Calculations on Cu on Zn's site in Zn2Mo3O8 (space group P63mc) with the study of a defect (r2SCAN, along one configuration coordinate) yield a defect Huang-Rhys factor S of 12.3 and a width of the acceptor-related luminescence band at room temperature of 0.38 eV. Calculations on the (10-1) surface of Nb48FeSi15 (space group P1) with r2SCAN yield an E_surf of 2.49 J m⁻². With HSE06, we obtain for ilmenite-type TiCoO3 a formation energy from the elements of -2.54 eV atom⁻¹. In experiments on it, the formation enthalpy is -1208 kJ/mol, or -2.503 eV/atom (298 K, Kubaschewski's thermochemical tables). With r2SCAN+rVV10, we obtain for Ga2HgTe4 (space group I-42m, no. 121) a density of 6.37 g cm⁻³, an energy relative to the most stable decomposition products of 11 meV per atom and an atomization energy per atom of 2.72 eV atom⁻¹. When Ga2HgTe4 (tetragonal defect chalcopyrite type, I-4) is measured, the density is 6.42 g/cm³ (directly measured density). Calculations on La4N3S (space group R-3m, no. 166) (ion: Cu, by: interstitial, directions: 1) with HSE06 (on a learned potential's structures, which DFT didn't relax again where its forces were small, with any size correction from that potential's own relaxations, and in HSE06's lattice) yield a HSE06-calculated migration energy Em of Cu_i along the easiest route of 0.726 eV. Calculations on Lu2SrO4 (space group Cmcm, no. 63) with HSE06 yield a theoretical Eg of 4.70 eV. With r2SCAN+U, we obtain for CrTi2O5 (space group P-1) a shear modulus G of 93 GPa and a Young's modulus of elasticity of 242 GPa. With the study of doping limits (r2SCAN, against HSE06's band edges), we obtain for HfZn2O4 (space group P4_122, no. 91) an E_pin(p-type) − E_VBM of 1.85 eV and an n-type doping limit below the conduction band minimum of 0.71 eV. With PBEsol, we obtain for Ti2GaN (space group P63/mmc) a density of 5.88 g cm⁻³, an energy relative to the most stable decomposition products of -55 meV per atom and a DOS(EF) of 0.41 per eV per atom. In the lab, it shows a density of 5.75 g/cm³ (hexagonal, from lattice parameters). Calculations on a (301) slab of ZnAgLi3 (space group P2_1/m, no. 11) with r2SCAN yield an E_surf of 0.70 J m⁻². With r2SCAN, we obtain for Ba3P2O8 (space group R-3m, no. 166) a shear modulus G of 37 GPa and a Young's modulus of elasticity of 97 GPa. With HSE06, we obtain for InAl7Si16O48 (space group P1, no. 1) a theoretical Eg^SOC of 5.44 eV.